Computed values

SnAs4S7 in Cm, monoclinic / r²SCAN (remark: doubtful: it includes the strain energy of another functional's geometry) / formation energy -0.10 eV atom⁻¹
IrZnIn2 in P6_3/mmc, hexagonal / r²SCAN / formation energy -0.23 eV atom⁻¹
WO3 (tungstia) in P4/nmm, tetragonal / revTPSS (remark: doubtful: it includes the strain energy of another functional's geometry) / formation energy -1.99 eV atom⁻¹; vs observed: WO3 (P21/c): formation enthalpy = -842.9 kJ/mol, or -2.184 eV/atom
Ta2Nb2Cr3 in P3m1, trigonal / DFT-LDA (remark: doubtful: it includes the strain energy of another functional's geometry) / formation energy 0.03 eV atom⁻¹
BaCaZnP2 in Cmc21 / PET-OMat-S (machine-learned potential) / formation energy -0.98 eV atom⁻¹
Ca3MgO8 in R-3 / DFT-LDA (remark: doubtful: it includes the strain energy of another functional's geometry) / formation energy -2.18 eV atom⁻¹
TaMoS2Te2 in Pm, monoclinic / rVV10 / formation energy -0.61 eV atom⁻¹
As4O2Se3S in Cm, monoclinic / SOGGA (remark: doubtful: it includes the strain energy of another functional's geometry) / formation energy -0.41 eV atom⁻¹
AgAu3GeSb3 in Pm-3m, cubic / r²SCAN / formation energy 0.09 eV atom⁻¹
Ag4CuS2 in R-3m, rhombohedral / PET-MAD-S 1.6 (machine-learned potential) / formation energy -0.10 eV atom⁻¹
Sr5Ga2 in C2/c / optB88-vdW (remark: doubtful: it includes the strain energy of another functional's geometry) / formation energy -0.28 eV atom⁻¹
Zr2Sn3S7Se3 in Cm / r2SCAN+D3(BJ) / formation energy -1.03 eV atom⁻¹
Mg5NiZn4 in P4/mmm / GGA-PBEsol / formation energy -0.08 eV atom⁻¹
Bi4P4TeS3 in Pm / r²SCAN (remark: doubtful: it includes the strain energy of another functional's geometry) / formation energy -0.03 eV atom⁻¹
BiTeS2O in P4/nmm, tetragonal / GGA-PBEsol / formation energy -0.54 eV atom⁻¹
TaTiWMo5 in P4_2/mmc, tetragonal / rev-vdW-DF2 (remark: doubtful: it includes the strain energy of another functional's geometry) / formation energy -0.13 eV atom⁻¹
Ag4TiTe4 in I-42m / PET-OMat-S (machine-learned potential) / formation energy -0.29 eV atom⁻¹
Pd8TeS in P-4 / rSCAN / formation energy -0.20 eV atom⁻¹
Ag6NbSbSe6Te2 in R3m / MACE-MPA-0 (machine-learned potential) / formation energy -0.21 eV atom⁻¹
VRhNiZn in P4mm, tetragonal / r²SCAN / formation energy -0.31 eV atom⁻¹
MgGaAlSe3Te in P1 / r²SCAN / formation energy -0.94 eV atom⁻¹
WMo2CrN4 in P3m1 / GGA-PBEsol / formation energy -0.56 eV atom⁻¹
BeP2 (beryllium diphosphide) in C2/c, monoclinic / PET-OMat-S (machine-learned potential) / formation energy -0.36 eV atom⁻¹
La3Zn2Sn2 in Immm, orthorhombic / MACE-MPA-0 (machine-learned potential) / formation energy -0.64 eV atom⁻¹